| formula | space group | system | functional | calculated band gap [eV] | experiment |
|---|---|---|---|---|---|
| LiFe6Ge3Si | R3m | -2.4% uniaxial strain along [0001] | GGA-PBE | 0.0 | - |
| rhombohedral MgZnO$_{2}$ (magnesium zinc oxide) | R3m | biaxial ε$_{∥}$ = -4.5%, (0001) plane | GW (G₀W₀@PBE) | 3.4 | MgZnO2 (alloy, P63mc): band gap 4.5 eV (film) |
| tetragonal Hf$_{2}$Si$_{2}$SeS | P4mm | under uniaxial strain of +1.5% in the [001] direction | GGA-PBE | 0.0 | - |
| HfGeTi2O8 | Pmm2 | - | r2SCANh | 3.7 | - |
| trigonal SnSi$_{5}$ (tin silicide) | P3m1 | - | HSE06 hybrid DFT | 0.6 | - |
| cubic cesium telluride | Fm-3m | - | r2SCAN+rVV10 | 2.1 | Cs2Te (Pnma): band gap 3.3 eV |
| tetragonal potassium tetrafluorobromate | I4/mcm | - | HSE06@PBE | 5.0 | - |
| tetragonal Ho-Co-Cd-Ga compound HoCoCd$_{2}$Ga$_{3}$ | P-4m2 | - | GGA-PBE | 0.0 | - |